Calculated properties

Within r2SCAN, the (11-20) face of Sc4Pd2NiZn in R-3m, #166 (9.2 Å thick film) is found to have an average DOS within approximately ±0.2 eV of the Fermi level of 0.839 states/eV per atom.

AlBP2 in Pmn21, #31 was studied in HSE06, where its a equals 3.463 angstrom, its length of lattice vector b equals 6.320 angstrom, its lattice parameter c equals 5.712 angstrom, its calculated density equals 2.650 g/cm³, its average distance from each atom to its closest neighbor equals 2.071 angstrom and its min. internuclear distance equals 1.970 angstrom.

Within r2SCAN, a neutral Zr interstitial in Zr2TaC2 in C2/c, #15 (cell size N_atoms = 30) is found to have an average DOS within approximately ±0.4 eV of the Fermi level of 0.351 states/eV per atom.

Within HSE06, a (100) surface slab of TaNb8 (approx. thickness 10 Å, Hf instead of the outermost Nb) is found to have an average DOS within approximately ±0.2 eV of the Fermi level of 1.020 states/eV per atom.

Within LDA, a neutral Ni vacancy (next to 8 Ni and 2 Si) in YNi11Si in C2/m (26-atom cell) is found to have an average DOS within approximately ±0.4 eV of the Fermi level of 1.629 states/eV per atom, a spin polarization near the Fermi level of -9.36 %, a net spin magnetic moment per cell of 1.9 μ_B and a largest on-site spin moment of 0.138 μ_B.

Within WC, the (11-20) surface of Sn3Ge4C in P3m1 (4.0 Å film) (remark: doubtful: it includes the strain energy of another functional's geometry) is found to have a surface formation energy of 0.65 J/m2.

As measured, undoped Pb0.8Sn0.2S (alloy, Pnma) has a band gap of 1.22 eV (295 K, diffuse reflectance). A neutral Pb vacancy (site 1 of 2) in Pb4SnS5 in C2/m, #12 (cell size N_atoms = 30) was studied in LDA, where its calculated widest band gap in the vicinity of the Fermi level equals 0.380 eV and its calculated occupied-unoccupied gap equals 0.380 eV.

Within r2SCAN+SOC, Bi substituting for Si (14-fold site) in Ti2NbSi6 in C222, #21 (1/24 substitution) is found to have an average DOS within approximately ±0.4 eV of the Fermi level of 0.298 states/eV per atom.